First-principles data

27R-carborundum, +0.75% uniaxial deformation along [1-100]
functional: Tersoff (force field)
average volume per atom: 10 Å³/atom
measured: unstrained SiC (27-layer polytype, R3m): volume 10.34 Å³/atom (diffraction)

rhenium molybdenum tungsten selenide ReMoWSe9 [P3m1, trigonal]
functional: DFT (r2SCAN)
heat of formation: 0.2 eV/atom

ordered HgSe0.5S0.5 [P-4m2, tetragonal], (100) plane strained biaxially by -1.2%
functional: DFT (LDA)
average volume per atom: 26 Å³/atom

ordered InP0.5As0.5 [P-4m2, tetragonal], at p = 1 GPa
functional: hybrid DFT (HSE06)
calculated direct band gap: 0.538 eV

Sc-V-Zn compound ScVZn2 [P4/mmm, tetragonal], spins antiparallel between neighbouring (001) planes
functional: DFT (PBEsol)
average volume per atom: 16 Å³/atom

TiAs [Fm-3m]
functional: DFT (LDA)
remark: doubtful: it includes the strain energy of another functional's geometry
ΔE relative to P63/mmc: 104.0 meV/atom

ordered TaW0.25Mo0.75N2 [C2/m, monoclinic], (010)-plane biaxial strain: +2.25%, cell clamped out of plane
functional: DFT (r2SCAN)
mean NN distance: 2.227 Å
shortest Mo–neighbor distance in the first coordination shell: 2.239 Å
first-shell Mo bond distance (max.): 2.263 Å

Fe3N [P6322], -1% biaxial strain in the (11-20) plane
functional: MACE-MPA-0 (machine-learned potential)
average volume per atom: 10 Å³/atom
measured: unstrained Fe3N (P6322): volume 10.58 Å³/atom (diffraction)